GeSc2Se2Te2 [#119] was studied in DFT-PBE, where its atomic volume equals 27 Å3/atom.

Within MEAM (force field), Mn [#69] (at 20 GPa) is found to have an atomic volume of 11 Å3/atom. In experiments on Mn (I-43m) at ambient pressure, the volume is 12.21 Å³/atom (298 K, diffraction).

LiZnF3 [Cmcm] (at 16 GPa) was studied in MACE-MPA-0 (machine-learned potential), where its atomic volume equals 9 Å3/atom.

Within PBE+U, Cr3NbO7 [#2] is found to have an atomic volume of 11 Å3/atom.

Zr3Al3C5 [#194] was studied in DFT-PBEsol, where its atomic volume equals 12 Å3/atom.

Within DFT-PBEsol, GaAlNP [#156] is found to have an atomic volume of 15 Å3/atom.

Within MACE-MPA-0 (machine-learned potential), Li2PbSiO4 [#152] is found to have an atomic volume of 12 Å3/atom.

V2PtNiSi2 [#160] was studied in PET-OMat-S (machine-learned potential), where its atomic volume equals 15 Å3/atom.

YLuTa2O8 [#3] ((010) biaxial strain, ε = -2.4%) was studied in MACE-MPA-0+D3(BJ) (machine-learned potential), where its atomic volume equals 12 Å3/atom.

NaBeSb [P63/mmc] (-1.6% biaxial strain in the (0001) plane) was studied in SevenNet-0+D3(BJ) (machine-learned potential), where its atomic volume equals 22 Å3/atom. When unstrained NaBeSb (P63/mmc) is measured, the volume is 23.10 Å³/atom (diffraction).

Within DFT-r2SCAN, stannite Cu2HgGeS4 [I-42m] (+1% biaxial strain in the (001) plane) is found to have an atomic volume of 20 Å3/atom. When unstrained Cu2HgGeS4 (I-42m) is measured, the volume is 19.84 Å³/atom (diffraction).

Within DFT-PBEsol, NiAs-type TiTe [#194] is found to have an atomic volume of 20 Å3/atom. In experiments on TiTe (P63/mmc), the volume is 20.34 Å³/atom (diffraction).

Within DFT-PBEsol, Na2PdC2 [P-3m1] (+1.2% biaxial strain in the (0001) plane) is found to have an atomic volume of 18 Å3/atom.

Within DFT-PBEsol, Pb2SnTiO6 [#123] is found to have an atomic volume of 13 Å3/atom.

ordered In0.75Ga0.25P [#38] ((001) biaxial strain, ε = +0.75%) was studied in PET-MAD-S 1.6 (machine-learned potential), where its atomic volume equals 24 Å3/atom.

TiWAs2 [Imm2] (-0.5% biaxial strain in the (010) plane) was studied in DFT-PBEsol, where its atomic volume equals 16 Å3/atom.